GaIn$_{2}$AsSb$_{2}$ (space group P-4m2) (at 2 gigapascals) was studied in HISS, where its cell volume per atom equals 29 Å³/atom. Within HSE06, SnSTe (space group I2$_{1}$2$_{1}$2$_{1}$) (ε = -3% along [100], all other strain components zero) (remark: without LO-TO splitting) is found to have a highest-frequency Γ mode without LO–TO splitting of 338 cm-1. Within GW (G0W0@HSE06), ordered Mg$_{0.5}$Cd$_{0.5}$S (space group R3m) is found to have a theoretical energy gap of 3.5 eV. Ni2In (space group Fd-3m) was studied in PBEsol+DMFT, where its largest screened d-shell local moment in the paramagnetic phase equals 0.187 μB, its largest unscreened (instantaneous) d-shell local moment equals 1.013 μB and its quasi-particle mass in units of the bare band mass equals 1.714. Cs4Cu3Ag (space group Pmm2) was studied in PBEsol, where its polycrystalline shear modulus in the Voigt-Reuss-Hill approximation equals 5.04 GPa, its Young's modulus (Voigt–Reuss–Hill average) equals 13.21 GPa, its maximum zone-centre phonon frequency ω$_{max}$ of the modelled cell equals 228.0 cm-1, its Poisson's ratio ν$_{H}$ in the Hill approximation equals 0.310, its longitudinal sound velocity v$_{l}$ (polycrystalline) equals 1.989 km s⁻¹ and its transverse sound velocity v$_{t}$ of the polycrystalline aggregate equals 1.044 km s⁻¹. Within SevenNet-l3i5 (machine-learned potential), NiTl$_{2}$Br$_{5}$ (space group I4mm) (remark: doubtful: it relaxed to a cell whose proportions differ from the given one's by over 8%) is found to have an elastic tensor component C$_{44}$ of 4.27 GPa, a Poisson's ratio ν$_{H}$ in the Hill approximation of 0.358, a longitudinal sound velocity v$_{l}$ (polycrystalline) of 1.845 km s⁻¹, a transverse sound velocity v$_{t}$ of the polycrystalline aggregate of 0.867 km s⁻¹ and a θ$_{D}$ from elastic constants of 89.99 K. CdAgPdBa (space group R3m) was studied in MACE-MPA-0 (machine-learned potential) (remark: without LO-TO splitting), where its highest-frequency Γ mode without LO–TO splitting equals 138 cm-1. Within PBEsol, ZrSnI$_{4}$Cl$_{2}$ (space group P-1) is found to have an ε$_{∞}$ (isotropic average) of 7.645 and a polarization-averaged long-wavelength refractive index of 2.765. Within PET-OMat-S (machine-learned potential), MoVB4 (space group Immm) is found to have a polycrystalline shear modulus in the Voigt-Reuss-Hill approximation of 163.0 GPa, a Young's modulus (Voigt–Reuss–Hill average) of 407.8 GPa, a Poisson's ratio ν$_{H}$ in the Hill approximation of 0.251, a longitudinal sound velocity v$_{l}$ (polycrystalline) of 8.819 km s⁻¹, a transverse sound velocity v$_{t}$ of the polycrystalline aggregate of 5.086 km s⁻¹ and a θ$_{D}$ from elastic constants of 828.7 K. MgHg4Se3Te2 (space group R3m) was studied in HSE06, where its cell volume per atom equals 31 Å³/atom. Experiment gives BaCdO2 (Pnma) a volume of 16.86 Å³/atom (diffraction). Within WC, BaCdO2 (space group P3121) is found to have a cell volume per atom of 19 Å³/atom. MgTiCuZn (space group F-43m) (+2% biaxial strain in the (110) plane) was studied in r²SCAN, where its near-Fermi-level density of states (DOS, window half-width ≈ 0.2 eV) equals 0.510 states/eV per atom, its average Fermi velocity equals 4.334 10⁵ m/s, its strain energy equals 7.953 meV per atom and its average in-plane stress (σ$_{xx}$ + σ$_{yy}$)/2 (tensile > 0) equals 4.017 GPa.